Calculated properties

* tetragonal CaMg$_{2}$Cu$_{2}$ (I4/mmm), (100) facet, 8.3 Å thick film: DFT (r2SCAN) work function 3.58 eV
* Cs2TaOCl5 (I4mm), neutral Cs vacancy, 36-atom cell: WC net magnetic moment of the simulation cell (spin only) 0.997 μB, largest single-site spin moment (m$_{max}$) 0.215 μB
* hexagonal CaMgAl (P$\bar{6}$2m), (10$\bar{1}$0) facet, 13.5 Å thick film: HSE03 (remark: doubtful: it includes the strain energy of another functional's geometry) surface energy γ 0.92 J m⁻²
* tetragonal Ba$_{3}$Sr$_{4}$ (I4/mmm), substitutional Ta impurity at the Sr site (next to 6 Ba and 8 Sr), substitution level 1/20: vdW-DF3-opt2 DOS within ~0.4 eV of E$_{F}$ 1.605 states/eV per atom
* orthorhombic Au$_{6}$Ag$_{5}$Cu (Immm), neutral antisite Cu on the Ag sublattice (site 1 of 3), 36-atom supercell, elemental reference states: DFT (PBEsol) energy of formation 0.21 eV
* rhombohedral Bi$_{3}$Se$_{4}$ (R$\bar{3}$m), substitutional Al impurity at the Bi site (site 2 of 2), substitution level 1/12: vdW-DF3-opt1 (remark: doubtful: it includes the strain energy of another functional's geometry) substitution energy E$_{sub}$ -0.44 eV
* Ta2N (P-31m), Na substituting for Ta, 1 in 18: SevenNet-0 (machine-learned potential) substitution energy E$_{sub}$ 2.23 eV
* hexagonal Sc$_{2}$AsTe (P6$_{3}$/mmc): HSEsol DOS within ~0.4 eV of E$_{F}$ 0.392 states/eV per atom
* trigonal MnPd$_{2}$O$_{6}$ (P$\bar{3}$1m), ultrathin sheet, 1-layer-thick film: PBEsol+SOC VBM depth below vacuum 7.57 eV
* AgSbS2 (Pnma): DFT (r2SCAN) atomic volume 23.9 Å³ per atom [measured: AgSbS2 (C2/c): volume = 23.17 Å³/atom (diffraction)]
* beta-niobium subcarbide (P$\bar{3}$1m): hybrid DFT (HSE06) DOS within ~0.2 eV of E$_{F}$ 0.329 states/eV per atom
* orthorhombic CaMg$_{5}$Cu$_{2}$ (Immm): PET-OMat-S (machine-learned potential) ΔE$_{f}$ -0.07 eV/atom